Simulation summary

[PBE0-D3(BJ)/SMD//B3LYP-D4] aqueous Ge-O scission with H3PO4 as the etching species (Ge(OH)3-OGeH3 cluster for GeO2), 3 extra explicit H2O, [etchant] = 1 M, associative pathway (remark: this method missed its lab check): Gibbs free energy of the product complex relative to the separated reactants at 25 °C = 10.1 kJ/mol
[LDA] perovskite cell of 8 SrTiO3 units with 2 of its titanium atoms replaced by hafnium, one quasi-random cell, stress-free, space group Cmc21, pseudocubic axes a ≤ b ≤ c (remark: the same calculation in r2SCAN+rVV10 missed its lab check; functionals give different space groups; the cell is polar, so this may be a frozen ferroelectric's response; omits the quantum motion that keeps real SrTiO3 non-polar): soft-mode frequency along the a axis = 38 1/cm, soft-mode frequency (E ∥ b) = 38 1/cm, ω_soft (E ∥ c) = 142 1/cm, fraction of the a-axis ionic permittivity due to the soft mode = 0.63, soft-mode dielectric strength normalised to the sum over all polar phonons (E ∥ b) = 0.63, soft-mode fraction of the ionic dielectric constant along c = 0.37
[transition-state theory on optB88-vdW//r2SCAN+rVV10] amorphous SiO2 surface with an OH density of 4.1 nm⁻², reaction [C11H19O2]* + Hf(NMe2)4 → NMe2* + [C11H19O2]Hf(NMe2)3* (Hf(NMe2)4 = tetrakis(dimethylamido)hafnium) at a full inhibitor layer of 2,2,6,6-tetramethyl-3,5-heptanedione (enol) (bound by Hthd + OH* → C11H19O2* + H2O; 1.4 per nm²), less one molecule per cell,, 10 Pa gas pressure, 1.45 nm² cell (remark: not checked against measurements; from a constrained structure, not a true saddle; one patch of a glass that a learned potential made; the product can fall back, so it assumes a further step that takes 1 s; the slab has a lower form; with estimated vibrations): log₁₀ of the net reaction rate per surface site (s⁻¹) at 150 °C, side reactions ignored = -27.8, log₁₀ of the net reaction rate per surface site (s⁻¹) at 250 °C, side reactions ignored = -26.0, log₁₀ of the net reaction rate per surface site (s⁻¹) at 350 °C, side reactions ignored = -24.8
[RPBE//rev-vdW-DF2] RuH(PF3)3 adsorbed on Ru/Si-terminated CsCl-type RuSi(110) (remark: the same calculation in rev-vdW-DF2 missed its lab check): energy of formation from Ru(s), HF(g), PH3(g) and H2(g) = -5.01 eV
[RPBE on r2SCAN+rVV10 geometries] Ni adatom on a free-standing 1H-MoS2 monolayer with a single top-side S vacancy, biaxially stretched by 6% (remark: not checked against measurements; assumes that the spin changes freely): ΔE‡ for downward passage through the sheet, relative to the landing site on the upper face = 1.50 eV, Eb(bottom→top) through the sheet, referenced to the landing site = 0.60 eV
[HSE06] c-Si, substitutional W atom (W_Si), M_tot = 2 μ_B at q = 0, M_tot = 1 μ_B at q = -1 (remark: such energies were too low in their lab check): optical ionization energy (vertical) for electron detrapping from charge -1 = 0.09 eV, vertical PL energy, valence band hole captured by the defect at q = -1 = 1.05 eV
[PBEsol] lone oxygen adatom on monolayer WSe2 (remark: not checked against measurements): energy of adsorption from the free atom (negative for stable adsorption) = -3.600 eV
[r2SCAN] 4H-SiC (P63mc), H–Ti defect pair (H_i–Ti_Si), 4H polytype, charge -1, Cs symmetry, local vibrational mode: the 3rd highest of 3: fractional contribution of the defect's hydrogen atom to the kinetic energy of the mode = 0.91, vibration angle of the defect's H atom with respect to the c-axis = 83 °
[DD-PBE0] hydrogen interstitial (H_i) in amorphous In-Ga oxide with In:Ga = 2:1, 180-atom supercell, sample 6 (remark: a learned potential made the glass; not checked against measurements): E_CBM − ε(+1/-1) for the lowest-energy site at each q (hydride only at q = -1) = -0.71 eV, (+1/-1) charge transition level below the conduction band minimum, between the most stable site of each charge state = -0.20 eV
[optB88-vdW//rev-vdW-DF2] CHCHO(a) → HCO(a) + CH(a) on the rhodium (111) surface (remark: not checked against measurements): ΔrE for separately adsorbed species = -0.27 eV
[RPBE on rescaled r2SCAN geometries] TiN (Fm-3m), interstitial H atom (H_i), lowest-energy site, H referenced to gas-phase H2 (remark: not checked against measurements): solution energy E_sol excluding zero-point energy = 2.45 eV, dissolution energy with r2SCAN zero-point correction = 2.56 eV
[r2SCAN+rVV10] a free-standing (101) film of 5 cation layers cut from tetragonal (P42/nmc) HfO2, indexed on a 3.6 × 3.6 × 5.2 Å cell, with 2 H2O taken up on each face per 45 Å² cell (remark: not checked against measurements; it may have no barrier to the lower form; only metastable): surface stress fxx (x along the 7.13 Å cell edge, tensile > 0) = -0.15 N/m, in-plane surface stress normal to the 7.13 Å lattice vector (positive = tensile) = -1.00 N/m, magnitude of the shear component of the surface stress along the 7.13 Å axis = 0.92 N/m
[LC-ωPBE-D3(BJ)/SMD//B3LYP-D4] aqueous oxidation of the Si-Si bond of Si(OH)3-SiH3 (a cluster model of silicon) by peracetic acid with HF, stepwise oxidation by 1 molar preassociated etchant with 3 added explicit waters (remark: this method missed its lab check): Gibbs free energy barrier at 25 °C (largest rise from the reactants or any preceding minimum) = 93.3 kJ/mol, common logarithm of the transition-state theory (TST) rate per bond per second with 1 molar pre-associated etchant at 25 °C = -3.5
[binary-encounter-Bethe (BEB) theory on Hartree-Fock orbitals with an ωB97M-V threshold] gaseous MoOBr4, name: tetrabromooxomolybdenum (remark: not checked against measurements; Hartree-Fock's electronic state may differ from DFT's): total ionisation cross section σ_ion for 12 eV electrons = 0.534 Å², total ionisation cross section σ_ion for 15 eV electrons = 3.12 Å², total ionisation cross section σ_ion for 20 eV electrons = 8.06 Å², total ionisation cross section σ_ion for 30 eV electrons = 14.3 Å², total ionisation cross section σ_ion for 50 eV electrons = 18.9 Å², total ionisation cross section σ_ion for 70 eV electrons = 19.6 Å²
[ωB97M-V//ωB97X-D3(BJ)] gas-phase dissociation SiCl2(NEtMe)⁺ → SiCl2 + NEtMe⁺ (rearranged) (remark: not checked against measurements): E_diss at 0 K = 0.79 eV
[rev-vdW-DF2] reaction SiH4* + Cl* → SiH3* + HCl* on Si-terminated C54-TiSi2(111) precovered with 10.3 Cl per nm², surface cell area 1.36 nm² (remark: not checked against measurements; the surface itself rearranges; the layer rearranges into a lower form than its reference; an adsorbed state may be short-lived; the layer has a lower arrangement that the search missed; may include a further rebuilding of the surface): ΔrE for separately adsorbed species = 0.88 eV
[HSE06] an O vacancy in amorphous In-Ga-Zn oxide (In:Ga:Zn = 1:3:6), 154-atom sample no. 2 (remark: a learned potential made the glass; not checked against measurements; the RPA puts such levels lower in energy; corrected for the glass's own relaxation): (+2/0) charge transition level below the conduction band minimum, between the most stable site of each charge state = -0.18 eV
[LAK on r2SCAN geometries] amorphous In-Ga-Zn oxide (In:Ga:Zn = 2:1:1), In atom (bonded to 6 O; to 5 O without the defect; 3.69 Å from the defect) at interstitial H (charge +1; as a hydroxyl; nearest metals Zn at 2.4 Å, In at 2.6 Å, Zn at 2.6 Å, Ga at 2.7 Å and In at 2.8 Å) (remark: such values missed their lab check, which had only other elements; a learned potential made the glass; includes a lasting rearrangement of the glass): ¹¹⁵In quadrupolar coupling constant C_Q = 214 MHz
[r2SCAN] Σ83 (735)[11-2] symmetric tilt grain boundary in CsCl-type IrAl (remark: not checked against measurements): EGB = 1.548 J/m², excess volume per area, ΔV/A = 0.44 angstrom
[HSE06] N_O defect in a-In-Ga-O (In/Ga = 1/1), O site, originally CN = 3 with r(O–Ga) = 1.85, 1.88, 2.04 Å, EC − EF = 0, w.r.t. ½N2 and ½O2 (remark: a learned potential made the glass; not checked against measurements, and a related check on crystals missed; one site in one model): E_form, charge state +1 = 4.74 eV, E_form, charge state -1 = 3.83 eV
[transition-state theory on HSE06-D3(BJ)//r2SCAN+rVV10] amorphous Al2O3 surface with an OH density of 7.2 nm⁻², bis(tert-butylimido)bis(dimethylamido)molybdenum adsorbed on a full inhibitor layer of aniline (bound by aniline + OH* → C6H6N* + H2O; 4.5 per nm²), less one molecule per cell,, 1.11 nm² supercell (remark: not checked against measurements; crowded by its periodic images; one patch of a glass that a learned potential made; the slab has a lower form; with estimated vibrations): Arrhenius activation energy Ea,des for desorption of the intact molecule, T = 250 °C = 0.80 eV, log10 of the rate constant for non-dissociative desorption in s⁻¹ at 150 °C = 10.1, log10 of the rate constant for non-dissociative desorption in s⁻¹ at 250 °C = 12.0
[HSE06-D3(BJ)//r2SCAN+rVV10] hydroxylated monoclinic ZrO2(-111) facet bearing 4.5 bridging OH groups per square nanometer, reaction [C4H8O]H* + Hf(NMe2)4 → [C4H8O]Hf(NMe2)3* + HNMe2 (Hf(NMe2)4 = tetrakis(dimethylamido)hafnium) at a full inhibitor layer of butanal (bound by butanal + H* → C4H9O*; 3.0 per nm²), less one molecule per cell,, 1.33 nm² supercell (remark: not checked against measurements; an unconfirmed saddle): ΔETS (vs. separated reactants) = -0.91 eV, ΔE‡ (from the adsorbed state) = 1.32 eV
[r2SCAN] OsHfP (P-62m): a-axis length = 6.383 angstrom, c = 3.834 angstrom [observed: a = 6.417, c = 3.792 Å (powder X-ray diffraction)]
[transition-state theory on rev-vdW-DF2//r2SCAN+rVV10] Cu2O(100) with 5.6×10¹⁴ cm⁻² bridging OH (copper native oxide model), reaction MoOF4 → MoOF3* + F*, 10 Pa gas pressure, 1.43 nm² cell (remark: this method missed its lab check on sticking probabilities; a lower path may exist; an electron probably moves on adsorption; the product can fall back, so it assumes a further step that takes 1 s; with estimated vibrations): log₁₀ of the net reaction rate per surface site (s⁻¹) at 150 °C, side reactions ignored = -10.4, log₁₀ of the net reaction rate per surface site (s⁻¹) at 250 °C, side reactions ignored = -9.7, log₁₀ of the net reaction rate per surface site (s⁻¹) at 350 °C, side reactions ignored = -10.2, log₁₀ of the net reaction rate per surface site (s⁻¹) at 450 °C, side reactions ignored = -10.6